La2InFeO6 (space group R-3) by r²SCAN (remark: not the ground state) => cell volume per atom 13.1 Å^3/atom
Ga3Al2P3N2 (space group R3m) by PET-OMAD-S (machine-learned potential) => cell volume per atom 16.3 Å^3/atom
HfPdGe (space group P-6m2) by SCAN => cell volume per atom 16.5 Å^3/atom
MgCdZn2Te4 (space group I-42m) by PBEsol => cell volume per atom 30.7 Å^3/atom
Zr2SiGeO8 (space group I-4) by LDA => cell volume per atom 9.8 Å^3/atom
hawleyite (cadmium sulfide), +2% (111) biaxial strain by r²SCAN => cell volume per atom 26.0 Å^3/atom [observed: unstrained CdS (F-43m): volume = 24.81 Å³/atom (diffraction)]
SnGe5SiC (space group Pm) by PBEsol => cell volume per atom 20.5 Å^3/atom
Y4RuAg3 (space group P4/mmm) by r²SCAN => cell volume per atom 22.7 Å^3/atom
Ba2Sr2InGa3Al4 (space group I4mm) by SG4 => cell volume per atom 26.5 Å^3/atom
RaTiO3 (space group Pm-3m) by r²SCAN => cell volume per atom 13.3 Å^3/atom
B2Al2N3As (space group Cmm2) by r2SCAN+D4 => cell volume per atom 10.2 Å^3/atom
Na2LiGaF6 (space group Fm-3m) by PBEsol => cell volume per atom 11.4 Å^3/atom
Na6TePo2 (space group Immm) by PET-MAD-S 1.6 (machine-learned potential) => cell volume per atom 33.6 Å^3/atom
ZrMoN (space group P4/nmm), -0.5% uniaxial strain along [110] by PET-OMat-S (machine-learned potential) => cell volume per atom 13.5 Å^3/atom
BaFe2PAs (space group I4mm), -0.75% uniaxial deformation along [100] by PBEsol => cell volume per atom 17.9 Å^3/atom
TiWS2Te2 (space group P3m1) by r2SCAN+D3(BJ)-ATM => cell volume per atom 22.5 Å^3/atom